Computed values

Calculations on antimonselite (Sb₂Se₃) (r2SCAN+rVV10 optimized structure) with B3LYP yield a calculated bandgap of 1.8 eV. Measurements on Sb2Se3 (Pnma) find a band gap of 1.2 eV (300 K).

Calculations on orthorhombic BaI₂ in Pnma with PBE+D3 yield a unit cell dimension a of 8.812 Å, a unit-cell parameter b of 5.273 Å and a lattice parameter c of 10.637 Å. When BaI2 (Pnma) is measured, a = 8.922, b = 5.304, c = 10.695 Å (quoted from Brackett et al., on the paper's own axes).

Calculations on B2 TlBr with HSE06+D3 yield a zone-center TO phonon frequency of 44.3 cm^-1. In the lab, it shows a zone-centre TO phonon of 43 cm⁻¹ (table mostly at 300 K).

Calculations on ThOTe in P4/nmm with r²SCAN (remark: it relaxed far from the starting structure) yield an energy of cohesion of 6.57 eV atom⁻¹.

With revPBE+D3, we obtain for GdRh in Pm-3m a longitudinal sound speed of 3.75 km/s, a transverse sound velocity vt of 1.64 km/s and a Debye characteristic temperature of 204 K. When it is measured, the Debye temperature is 198 K (CsCl type, polycrystal, calorimetric, heat pulse calorimetry).

Calculations on Al1 Be1 H1 O5 Si1 in P2₁/c with r²SCAN yield a formation energy of -2.8 eV atom⁻¹. Experimentally, it has a formation enthalpy of -2533 kJ/mol (euclase, 298 K).

With MS2, we obtain for Cu1 Nb2 Se12 Tl3 in P2₁/c a formation energy of -0.5 eV atom⁻¹.

With r2SCANh, we obtain for Th3P4-type Hf₃N₄ a calculated bandgap of 2.0 eV. In the lab, Hf3N4 (I-43d) shows a band gap of 1.8 eV (cubic Th3P4 type, nearly direct; spectroscopy combined with theory, soft X-ray spectroscopy).

Calculations on Cu2 Y1 in Imma with r²SCAN yield a volume of 18 A^3/atom. Experimentally, it has a volume of 18.07 Å³/atom (diffraction).

With r2SCAN-L, we obtain for Cu1 P2 in P2₁/c a unit cell dimension a of 5.787 Å, a unit-cell parameter b of 4.821 Å, a lattice parameter c of 7.532 Å and an angle β between lattice vectors a and c of 112.41 degrees. When it is measured, a = 5.8, b = 4.806, c = 7.526 Å (X-ray diffraction, on the paper's own axes).

Calculations on cubic BaF2 in Fm-3m with AM05 (remark: without LO-TO splitting) yield an ω_max(Γ) of 233 cm^-1. Experimentally, it has a highest zone-centre phonon of 240.9 cm⁻¹ (fluorite, single crystal, 300 K, Raman spectroscopy).

Calculations on α-SnO in P4/nmm with HSE yield a unit cell dimension a of 3.800 Å and a lattice parameter c of 5.021 Å. Experiment gives it a = 3.802, c = 4.836 Å (tetragonal).